HSE06 hybrid DFT run on tetragonal Sc2GeTe in I-42d finished: calculated smallest direct gap = 1.024 eV
r2SCAN meta-GGA run on orthorhombic intermetallic Mo3RuIrPt in Amm2, at 8 GPa finished: volume = 14.5 Å³ per atom
HSE06+BSE run on rhombohedral SrP2PtO6 in R-3, at the lattice parameters of SrB2PtO6 finished: binding energy of the lowest direct exciton = 0.748 eV, energy of the lowest bright exciton = 2.175 eV
PET-MAD-S 1.6 (machine-learned potential) run on orthorhombic intermetallic Nb6Cr2Sn in Imm2 finished: volume = 17.0 Å³ per atom
DFT-LDA run on trigonal TiPt2S2Se4 in P-3m1, -1% (0001) biaxial strain finished: density of states within about 0.2 eV of the Fermi level = 0.251 states/eV per atom
vdW-DF-cx run on cubic intermetallic ZrRh in Pm-3m finished: volume = 17.4 Å³ per atom; vs experimental value: volume = 17.89 Å³/atom (diffraction)
PET-MAD-S 1.6 (machine-learned potential) run on monoclinic Sn4Ge2Se3Te3 in P2/m, -1% (001) biaxial strain finished: energy relative to the unstrained cell = 1.134 meV/atom, mean in-plane stress, positive in tension = -0.656 GPa
PBEsol+SOC run on tetragonal Mn3N2 (manganese(II) nitride) in I4/mmm finished: density of states within about 0.2 eV of the Fermi level = 0.709 states/eV per atom, largest spin moment on one atom = 2.717 μB, largest orbital moment on one atom, in size = 0.015 μB; vs experimental value: ordered moment = 3.4 μB (for Mn, 11 K, neutron powder diffraction)
sX-LDA run on monoclinic BiAs2InSe2Te4 in Pm, +3% biaxial strain in (001), no Poisson relaxation finished: calculated smallest direct gap = 0.554 eV
AM05 run on CdGaSiN3 in Cc, on the lattice of ZnGaSiN3 finished: calculated band gap = 2.33 eV
PBEsol+DMFT run on tetragonal Ti2FeRuCo2Al2 in P-4m2 finished: largest lasting moment of a d shell in the paramagnet = 0.072 μB, largest instantaneous moment of a d shell = 1.618 μB
r2SCAN meta-GGA run on ZrRu7 in Fm-3m finished: density = 11.54 g/cm³, mean distance to the nearest neighbour = 2.729 Å, lattice constant a = 7.718 Å, mean distance from the Ru site to its 12 nearest neighbours = 2.729 Å
HSE06 hybrid DFT run on rhombohedral lutetium cobalt copper oxide Lu2CoCuO6 in R-3, at the lattice parameters of La2CoCuO6 finished: largest spin moment on one atom = 0.905 μB
r2SCAN meta-GGA run on orthorhombic intermetallic Mn5Ni in Amm2, under uniaxial strain of +3% in the [010] direction finished: density of states within about 0.2 eV of the Fermi level = 1.272 states/eV per atom, energy relative to the unstrained cell = 7.770 meV/atom, uniaxial stress, positive in tension = 7.503 GPa
GGA-PBEsol run on tetragonal vanadium tin oxide VSnO4 in I4_1md, uudd state finished: magnetic moment = 0.00 μB per atom
r2SCAN meta-GGA run on hexagonal intermetallic MoNi5 in P-62m, at 5 GPa finished: lattice constant a = 4.338 Å, lattice constant c = 4.042 Å, density = 9.817 g/cm³, mean distance to the nearest neighbour = 2.473 Å, shortest distance from Mo to its first shell of neighbours = 2.504 Å, longest distance from Mo to its first shell of neighbours = 2.513 Å